Calculated properties

Y2ThTe3 (space group Immm), (001) surface
functional: r2SCAN+rVV10
specific surface energy: 0.52 J/m²

HO–Si–NH–Si(O)–OCH3 dimers at −2% strain
functional: VASP (PBE, initial state)
shift of the oxygen 1s core level: -0.43 eV
2p core-level shift (CLS) of the right-hand silicon atom: 0.94 eV

tetragonal ZrNF (space group P4/nmm, #129)
functional: r2SCAN+D4
E_f: -2.79 eV/atom

LiAsSe2 (space group Cc), interstitial H
functional: r2SCAN+rVV10, against HSE06's band edges
EC − ED: 0.31 eV
acceptor level of interstitial hydrogen above the valence-band maximum: 0.83 eV
ionization energy of the deepest defect level, measured from the nearer band edge: 0.31 eV

HfO₂ monovacancy (3-fold coordinated site, Δμ(O) = −2 eV)
functional: our DFT code (r2SCAN, Freysoldt)
remark: Fermi level 2 eV below the conduction edge
formation energy E_f: 3.87 eV

tetragonal Th₂Rh₂In (space group P4/mbm, #127)
functional: r2SCAN
E_f: -0.93 eV/atom

H₃CO-Si-Si(NH)-OH dimer configuration at ε = +1.5%
functional: Quantum ESPRESSO (PBE, equivalent core)
shift of the nitrogen 1s core level: -1.23 eV
2p core-level shift (CLS) of the right-hand silicon atom: 0.93 eV

antiperovskite La₃InO (space group Pm3̄m, #221), (100) slab
functional: PBE
specific surface energy: 0.83 J/m²

NV (charge state −1) in zinc-blende SiC with isotope fractions of 1.1% C-13 and 4.7% Si-29
functional: VASP (PBE) and PyCCE
isotropic hyperfine coupling of ¹³C at C1: 41.5 MHz
number of nuclear spins usable as memories per center: 0.548
inhomogeneous dephasing time T2*: 2.29 µs
spin coherence time T2: 1.39 ms

orthorhombic LiMgVO₄ (space group Cmcm, #63)
functional: HSE06
computed direct gap Eg^dir: 5.20 eV
lab value: band gap = 3.43 eV (powder, UV-Vis diffuse reflectance)

Cu deposited at 300 K and 0.02 ML/s on Pd(100) under −2% strain
functional: PBE
intralayer diffusion barrier: 0.634 eV
step-descent barrier: 0.487 eV

cubic Ca₃Ir (space group Pm3̄m, #221)
functional: PBE
atomic volume: 26.0 Å³ per atom

PrRh3Ge7 (space group P-421m)
functional: r2SCAN
atomic volume: 17.7 Å³ per atom

Lu5Pt2Ga (space group I4/mcm)
functional: r2SCAN
computed bandgap energy: 0.00 eV

4H-SiC, doped with 10^20.4 cm⁻³ Al, grown at 2200 °C with anion share 1 and 10^−1 bar of hydrogen
functional: HSE06 defect energies in mass action
remark: hydrogen from H2 or its compound with the anion, whichever gives it the lower chemical potential
log10 of the hole concentration in cm⁻³: 19.55
supersaturation in energy terms: 0.0991 eV

PbCd(BO3)2 (space group R-3)
functional: HSE06+D3
atomic volume: 11.1 Å³ per atom

GaAs:Zn (N_Zn = 10^20.45 cm⁻³, T_growth = 900 °C, anion share = 0.65)
functional: our DFT code (r2SCAN)
log10 of the hole concentration in cm⁻³: 20.45
decimal logarithm of the solubility in atoms per cubic centimetre: 20.73
supersaturation in energy terms: -0.193 eV

cubic NbI₂ (space group F4̄3m, #216)
functional: r2SCAN
mass density: 6.37 g/cm³
energy above the lowest-energy combination of other phases: 142 meV/atom
crystal binding energy relative to isolated atoms: 3.46 eV/atom

LiScO2 (space group I41/amd)
functional: rev-vdW-DF2
mass density: 3.43 g/cm³
energy above the lowest-energy combination of other phases: -68 meV/atom

orthorhombic CaAl₂Se₄ (space group Cccm, #66), ion: Ca, by: vacancy
functional: the learned potential PET-MAD (on structures that it relaxed and DFT didn't)
Ca vacancy migration barrier from a machine-learned potential: 0.50 eV
MLIP migration energy for three-dimensional vacancy-mediated Ca diffusion: 3.96 eV

cubic La₂AgIn (space group Fm3̄m, #225), (111) slab
functional: PBE
specific surface energy: 0.76 J/m²

orthorhombic HAsO₂ (space group Cmm2, #35)
functional: r2SCAN
net spin moment: 0.00 Bohr magnetons per atom

rhombohedral ScZnAsO (space group R3̄m, #166)
functional: HSE06+D3
computed direct gap Eg^dir: 1.17 eV
mass density: 5.56 g/cm³

rhombohedral ZrNbN₂ (space group R3̄m, #166)
functional: PBE
net spin moment: 0.00 Bohr magnetons per atom